{"formula": "MoO6W", "sg": "Pm, No. 6", "case": "under biaxial strain of +3.6% in the (001) plane", "xc": "rev-vdW-DF2", "calculated band-gap energy [eV]": 1.82}
{"formula": "CdPbSSe", "sg": "R3m, No. 160", "case": "+3% biaxial strain in (0001), no Poisson relaxation", "xc": "LAK", "calculated band-gap energy [eV]": 1.41}
{"formula": "Ba2O6RuSn", "sg": "P4/mmm, No. 123", "xc": "HSE06", "calculated band-gap energy [eV]": 0.00}
{"formula": "O6Pb2SnZr", "sg": "P4mm, No. 99", "case": "under biaxial strain of -2.25% in the (100) plane", "xc": "PBE0@PBE", "calculated band-gap energy [eV]": 4.24}
{"formula": "GaInS2", "case": "sheet", "xc": "r2SCAN+SOC", "calculated band-gap energy [eV]": 2.34}
{"formula": "sodium iron trifluoride", "sg": "Cmcm, No. 63", "case": "FM state", "xc": "PBE0", "calculated band-gap energy [eV]": 4.20}
{"formula": "Br2ClK", "sg": "P4/mmm, No. 123", "xc": "PBE+D3(BJ)", "calculated band-gap energy [eV]": 1.41}
{"formula": "zinc blende gallium arsenide", "sg": "F-43m, No. 216", "xc": "LAK", "calculated band-gap energy [eV]": 1.03, "expt.": "band gap 1.42 eV (zincblende, 298 K)"}
{"formula": "C5Mo3Ti3", "sg": "Cm, No. 8", "xc": "LDA", "calculated band-gap energy [eV]": 0.00}
{"formula": "cubic germanium monosulfide", "sg": "Fm-3m, No. 225", "xc": "HSEsol", "remark": "doubtful: the step to a band edge, which was taken from another method's bands, may not hold here", "calculated band-gap energy [eV]": 0.00, "expt.": "GeS (Pnma): band gap 1.77 eV (298 K)"}
{"formula": "MnO2Zn", "sg": "P3m1, No. 156", "case": "nonmagnetic calculation", "xc": "PBE", "calculated band-gap energy [eV]": 0.00}
{"formula": "HfSi8TiV2", "sg": "Cm, No. 8", "case": "under biaxial strain of +0.5% in the (001) plane", "xc": "r2SCAN", "calculated band-gap energy [eV]": 0.00}
{"formula": "BaSrZr2Te6", "sg": "P-6m2", "xc": "PBE", "calculated band-gap energy [eV]": 0.00}
{"formula": "In2PSb", "sg": "P3m1, No. 156", "xc": "optB88-vdW", "calculated band-gap energy [eV]": 0.00}
{"formula": "InCuO", "sg": "C2/c", "case": "at 8 GPa", "xc": "r2SCAN", "calculated band-gap energy [eV]": 0.00}
{"formula": "cesium tetrachloromercurate", "sg": "P21, No. 4", "xc": "HSE06@PBE", "calculated band-gap energy [eV]": 4.36}
{"formula": "AlInN4Sc2", "sg": "P2/m, No. 10", "case": "-1.5% biaxial strain in (001), no Poisson relaxation", "xc": "LDA", "calculated band-gap energy [eV]": 1.20}
{"formula": "ClNZn2", "sg": "R3m, No. 160", "case": "under biaxial strain of -2% in the (0001) plane", "xc": "PBE+D3", "calculated band-gap energy [eV]": 0.00, "expt.": "unstrained ClNZn2 (Pna21): band gap 3.21 eV"}
{"formula": "CdO4RuSr", "sg": "I4mm, No. 107", "xc": "HSE06", "calculated band-gap energy [eV]": 0.00}
{"formula": "AgLaO2", "sg": "P-6m2, No. 187", "xc": "LDA", "calculated band-gap energy [eV]": 0.00}
{"formula": "Cs3Cl2Br", "sg": "Immm", "case": "-2.4% uniaxial strain along [100]", "xc": "HSE06", "calculated band-gap energy [eV]": 5.79}
{"formula": "C2MoTa", "sg": "P4/mmm, No. 123", "case": "+2% strain along the [110] axis, no transverse cell relaxation", "xc": "PBE", "calculated band-gap energy [eV]": 0.00}
{"formula": "ruthenium diarsenide", "sg": "Pnnm, No. 58", "case": "keeping the FeAs2 lattice", "xc": "revPBE", "calculated band-gap energy [eV]": 0.30, "expt.": "unstrained RuAs2 (Pnnm): band gap 0.69 eV (powder, temperature-dependent resistivity)"}
{"formula": "AlAs2In2Sb", "sg": "P3m1, No. 156", "xc": "PBE0", "calculated band-gap energy [eV]": 0.00}
{"formula": "La2NiO6Sn", "sg": "Fm-3m, No. 225", "case": "at 10 gigapascals", "xc": "WC", "calculated band-gap energy [eV]": 0.18}
{"formula": "half-Heusler BiNiY", "xc": "PBE", "calculated band-gap energy [eV]": 0.19}
{"formula": "half-Heusler titanium cobalt antimonide", "sg": "F-43m, No. 216", "case": "-3% biaxial strain in (111), no Poisson relaxation", "xc": "GW (G₀W₀@PBEsol)", "calculated band-gap energy [eV]": 1.45}
{"formula": "gamma-gallium selenide", "case": "under biaxial strain of +1.2% in the (0001) plane", "xc": "HSE06@PBE", "calculated band-gap energy [eV]": 1.38, "expt.": "unstrained GaSe (R3m): band gap 2.0 eV"}
{"formula": "RuB2", "sg": "Pmmn", "case": "+1% uniaxial strain along [001]", "xc": "PBEsol", "calculated band-gap energy [eV]": 0.00, "expt.": "unstrained RuB2 (Pmmn): band gap 0 eV (a metal, no gap)"}
{"formula": "CeO6Pb2Ta", "sg": "R3, No. 146", "xc": "HSEsol", "calculated band-gap energy [eV]": 1.76}
{"formula": "GeO4Zr", "sg": "Cmmm, No. 65", "xc": "HSE06@PBE", "calculated band-gap energy [eV]": 3.07}
{"formula": "wurtzite magnesium telluride", "sg": "P63mc, No. 186", "xc": "PBE", "calculated band-gap energy [eV]": 2.52, "expt.": "band gap 3.49 eV (β, wurtzite, direct)"}